Crystal & Symmetry & System & experiment & Theory & Theoretical E_g [eV] \\
\hline
AuAsTe & - & (010)-oriented slab, ca. 8 Å thick, in the ordered crystal's own setting, outermost As sites occupied by Sb & - & HSE06 hybrid DFT & 0.0 \\
PbMn2Br6 & #12 & - & - & HSE06+D3(BJ) & 3.7 \\
La2ZnIrO6 (0 1 0) surface & #14 & 5.7-Å-thick slab & - & HSE06 hybrid DFT & 1.7 \\
YAsO (1 0 0) surface & #44 & 3.9-Å-thick slab & - & GGA-PBEsol & 0.5 \\
CoNbGe2 (1 0 1) surface & #129 & 13.5-Å-thick slab & - & HSE06 hybrid DFT & 0.0 \\
Sc2CoAs & #38 & - & - & r2SCAN meta-GGA & 0.0 \\
WRhPt & Imm2 & (100) surface, 5.5 Å film & - & GGA-PBEsol & 0.0 \\
SrMgAuAg (11-20) surface & #160 & 14.0-Å-thick slab & - & HSE06 hybrid DFT & 0.0 \\
TiTaSn (0 0 1) surface & #139 & 21.9-Å-thick slab & - & r2SCAN meta-GGA & 0.0 \\
Li2TeS3 & #14 & - & optical gap 1.95 eV (at an unstated temperature, from the optical absorption spectrum) & N12-SX & 1.3 \\
Au3Cu2 & - & (001) film, about 13 Å thick ({111} on the underlying tetragonal axes), with Ag for the outermost Au & - & LDA (VWN) & 0.0 \\
MgAuInTe3 & #1 & - & - & TPSSh & 0.6 \\
IrCo (10-10) surface & #164 & 6.9-Å-thick slab & - & HISS & 0.0 \\
CaPd2InGa & P4/nmm & - & - & HSE06 hybrid DFT & 0.0 \\
ScZrIn & #107 & - & - & r2SCAN+D3(BJ) & 0.0 \\
Sc3Ga2N5 (0 0 1) surface & #71 & 7.7-Å-thick slab & - & HSE06 hybrid DFT & 0.9 \\
AuCu4 (0 1 0) surface & #71 & 3.5-Å-thick slab & - & BEEF-vdW & 0.0 \\
RbAuS2 & P4/mbm & (101) surface, 14.5 Å film & - & mTASK & 1.5 \\
YHfPt4Ga2 & #187 & - & - & HISS & 0.0 \\
GdRu4Sn6 (1 0 0) surface & #121 & 10.2-Å-thick slab & - & HISS & 0.0 \\
CuZn2Al (1 0 0) surface & #139 & 7.5-Å-thick slab & - & GGA-PBEsol & 0.0 \\
Mg2Zn3S4Se (0 1 0) surface & #8 & 5.9-Å-thick slab & - & HISS+SOC & 4.1 \\
Ti6AuGa5 (0 0 1) surface & #71 & 17.7-Å-thick slab & - & HISS & 0.0 \\
AuCu8 & #139 & - & - & r2SCAN meta-GGA & 0.0 \\
In2GaAs3 (1 1 0) surface & #20 & 5.7-Å-thick slab & - & r2SCAN meta-GGA & 0.7 \\
AgGaP2S6 & #5 & 2D sheet, 1-layer slab & - & HSE06+D3 & 2.5 \\
MgScPt & #62 & - & - & HSE06 hybrid DFT & 0.0 \\
Ti4MoWSe2Te10 & #8 & - & - & HSE06 hybrid DFT & 0.0 \\
Sc5RuPd4 & #123 & - & - & HSE06 hybrid DFT & 0.0 \\
GaAs & P42/mnm & (100) surface, 17.3 Å film & GaAs (phase not stated): band gap 1.42 eV (approximate, undoped) & DFT-LDA & 0.7 \\
RuFeRhGa (1 1 0) surface & #216 & 4.2-Å-thick slab & - & HSE06 hybrid DFT & 0.0 \\
Ca2Pd2Bi (0 1 0) surface & #15 & 8.5-Å-thick slab & - & HSE06 hybrid DFT & 0.0 \\